cesium tellurium iodide (Cs₂TeI₆) [Fm3̄m], +0.8% biaxial strain in the (001) plane | DFT (PBEsol) | mass density: 4.867 g cm⁻³ | mean distance to the closest neighbouring atom: 3.193 Å | minimum distance from Te to its nearest neighbors: 2.931 Å | longest Te bond length in the first coordination shell: 2.935 Å | strain perpendicular to the (001) plane: -0.837 % [lab value: unstrained Cs2TeI6 (K2PtCl6 type, Fm-3m): density 4.83 g/cm³ (calculated from X-ray cell, X-ray powder diffraction)]
double perovskite Cs₂AgAsBr₆ | r2SCAN meta-GGA | mass density: 4.678 g cm⁻³ | mean distance to the closest neighbouring atom: 2.923 Å | a: 10.96 Å | ⟨d⟩ from the As site to its 6 NNs: 2.666 Å
zircon-type lutetium orthovanadate | DFT (PBEsol) | mass density: 6.320 g cm⁻³ | mean distance to the closest neighbouring atom: 1.798 Å | a: 7.017 Å | cell length c: 6.187 Å | avg. distance from V to its 4 NNs: 1.709 Å [lab value: density 6.266 g/cm³ (zircon-type, single crystal, 296 K, X-ray density, single-crystal X-ray diffraction), a = 7.025, c = 6.235 Å (powder)]
KRhO2 [R-3m] | DFT (PBEsol) | mass density: 5.852 g cm⁻³ | mean distance to the closest neighbouring atom: 2.206 Å | a: 3.193 Å | cell length c: 16.77 Å | ⟨d⟩ from the K site to its 6 NNs: 2.617 Å
ordered Cs₀.₅Rb₀.₅Cl [P4/mmm] | DFT (PBEsol) | mass density: 3.131 g cm⁻³ | mean distance to the closest neighbouring atom: 3.372 Å | avg. distance from Rb to its 6 NNs: 3.372 Å | avg. distance from Cs to its 6 NNs: 3.372 Å
dolomite-type MgCdC2O6 [R-3] | DFT (PBEsol) | mass density: 4.139 g cm⁻³ | mean distance to the closest neighbouring atom: 1.474 Å | a: 4.802 Å | cell length c: 15.47 Å | avg. distance from Cd to its 6 NNs: 2.315 Å | avg. distance from Mg to its 6 NNs: 2.080 Å [lab value: a = 4.777, c = 15.641 Å (dolomite type)]
In4SbAs3 [P-43m] | DFT (PBEsol) | mass density: 5.608 g cm⁻³ | mean distance to the closest neighbouring atom: 2.672 Å | a: 6.202 Å | avg. distance from As to its 4 NNs: 2.658 Å | avg. distance from Sb to its 4 NNs: 2.773 Å
Y2AsP [P4/mmm] | DFT (PBEsol) | mass density: 5.148 g cm⁻³ | mean distance to the closest neighbouring atom: 2.839 Å | avg. distance from As to its 6 NNs: 2.839 Å | avg. distance from P to its 6 NNs: 2.839 Å
ordered Hf₀.₅Zr₀.₅N [P4/mmm] | DFT (PBEsol) | mass density: 10.68 g cm⁻³ | mean distance to the closest neighbouring atom: 2.262 Å | avg. distance from Zr to its 6 NNs: 2.262 Å | avg. distance from Hf to its 6 NNs: 2.262 Å
WGeV [I4mm] | DFT (PBEsol) | mass density: 11.96 g cm⁻³ | mean distance to the closest neighbouring atom: 2.638 Å | a: 3.210 Å | cell length c: 8.286 Å | ⟨d⟩ from the V site to its 10 NNs: 2.672 Å
TiTaZrAl₅ [P4/mmm] | r2SCAN meta-GGA | mass density: 5.646 g cm⁻³ | mean distance to the closest neighbouring atom: 2.822 Å | a: 3.992 Å | cell length c: 8.398 Å | ⟨d⟩ from the Zr site to its 12 NNs: 2.893 Å
ordered Zn₀.₂₅Cd₀.₇₅Se [Cm] | DFT (PBEsol) | mass density: 5.586 g cm⁻³ | mean distance to the closest neighbouring atom: 2.541 Å | a: 15.64 Å | cell length b: 4.215 Å | cell length c: 7.319 Å | conventional-cell β: 117.7 deg